Computed values

With r2SCAN, we obtain for a Fe₃W₂Si(101̄0) slab (P6₃/mmc) (12.2 Å slab) a net moment of 1.26 μB per atom. In the lab, Ba2LaRuO6 (P-1) shows an ordered moment of 1.96 μB (powder, for Ru, neutron diffraction). With OFR2, we obtain for Ba2LaRuO6 (P-1) (remark: not the ground state) a largest spin moment on one atom of 1.975 μB. With r2SCAN+D3(BJ), we obtain for a Cu₈P(1 0 0) slab (I4/mmm) (11.3 Å slab) a density of states within about 0.2 eV of the Fermi level of 0.316 states/eV per atom. Calculations on a Re-on-Fe substitution in alpha-BFO (1 of 8 replaced) with PBEsol yield a substitution energy of 0.74 eV. With HSE06, we obtain for Fe substituting for Ni in Sc4IrNiCu2 (R-3m) (1 in 4) a density of states within about 0.4 eV of the Fermi level of 0.513 states/eV per atom. Calculations on a sheet of KSnFI2 (P21/m) (2 layers) with LDA (remark: doubtful) yield a mean electron mass of 0.44 electron masses. Calculations on the (100) surface of MgPd2 (Pnma) (10.9 Å film) with r2SCAN+SOC yield a work function of 4.32 eV. With RPA@r2SCAN, we obtain for NiCu₃Ru₂W₂ (Fmmm) an energy of mixing from WRuNi2 and WRuCu2 in the P4/mmm structure of 1.279 meV/atom.